Compound  Symmetry  System  Method  Remark  Result  measured
gamma-silicon nitride  Fd-3m  -  GGA-PBE  -  density 3.943 g/cm³; mean distance to the nearest neighbour 1.817 Å; lattice constant a 7.790 Å; mean distance from the Si site to its first shell of neighbours 1.865 Å  density 4 g/cm³ (γ), a = 7.8 Å (γ, powder, X-ray diffraction)
Fe2CoPdB2  Pma2  -  PET-OMat-S (machine-learned potential)  without LO-TO splitting  highest zone-center phonon frequency 489 cm-1  -
trigonal barium disilicide  P-3m1  applied [11-20]–[0001] shear of +4.5%  GGA-PBE  -  density of states within about 0.2 eV of the Fermi level 0.336 states/eV per atom; energy relative to the unstrained cell 7.652 meV/atom; shear stress 2.125 GPa  -
KYTi2O6  Amm2  -  SevenNet-0 (machine-learned potential)  -  volume 12.1 Å³/atom  -
InAuS3  C2/c  biaxially strained by +2.4% in the (100) plane, cell otherwise fixed  GGA-PBE  -  mean electron effective mass 0.79 m_e  -
Mg3SiGe2N6  P31m  P31m order with 67% unlike pairs  PBE0  -  computed band gap 2.53 eV  -
CaH4ZnO4  -  sheet, -1% biaxial strain in its plane  WC  -  electron affinity 1.41 eV  -
HfTi3N2  Amm2  +0.5% axial strain in the [010] direction  GGA-PBEsol  -  longest distance from N to its first shell of neighbours 2.191 Å; mean transverse strain -0.094 %  -
GeSi9  I-4m2  -0.8% axial strain in the [100] direction  GGA-PBEsol  -  volume 20.2 Å³/atom  -
NiAl2  P-3m1  +1.5% biaxial strain in the (0001) plane, other dimensions held  r²SCAN  doubtful  mean Fermi velocity 6.058 10⁵ m/s  -
Nb2NiCo3  P6_3/mmc  -  GGA-PBEsol  -  density of states within about 0.4 eV of the Fermi level 1.487 states/eV per atom  -
Fe4N  P-43m  -  GGA-PBE  doubtful  density of states within about 0.2 eV of the Fermi level 1.137 states/eV per atom  -
SrFe2PbO6  P4/mmm  -  GGA-PBEsol  -  net magnetic moment 0.73 μB/atom  -
AgAlO2  Pna21  -2.4% biaxial strain in the (010) plane  LAK  -  computed smallest direct gap 1.820 eV  -
Hf2Ta3NbN6  P-6m2  -  SevenNet-l3i5 (machine-learned potential)  without LO-TO splitting  highest zone-center phonon frequency 711 cm-1  -
HfSiC2  R3m  -  GGA-PBEsol  -  formation energy -0.02 eV/atom  -
PBr3 (phosphorus tribromide)  P6_3  -  r²SCAN+D3(BJ)  -  computed band gap 3.32 eV  -
L10 NiFe  P4/mmm  biaxially strained by +1.5% in the (001) plane, cell otherwise fixed  AM05  -  net magnetic moment 1.64 μB/atom  unstrained Fe0.5Ni0.5 (alloy, Fm-3m): saturation moment per atom 1.65 μB (magnetisation)
Bi2MnFeO6  R3  -  LDA  doubtful: it includes the strain energy of another functional's geometry  formation energy -1.62 eV/atom  -
WMoRu6  P-6m2  -  MACE-MPA-0 (machine-learned potential)  -  bulk modulus 323 GPa  -
K3Ta2NbO9  P4/mmm  applied [100]–[001] shear of +4.5%  PBE0@PBE  -  computed smallest direct gap 4.629 eV  -
rock-salt potassium iodide  -  -  r²SCAN  -  bulk modulus 13 GPa  bulk modulus 12.2 GPa
LuPtGa2  P4/mmm  -  vdW-DF-cx  doubtful: it includes the strain energy of another functional's geometry  formation energy -0.70 eV/atom  -
Pb3SnTi2O9  Pmm2  -  r²SCAN  -  volume 13.1 Å³/atom  -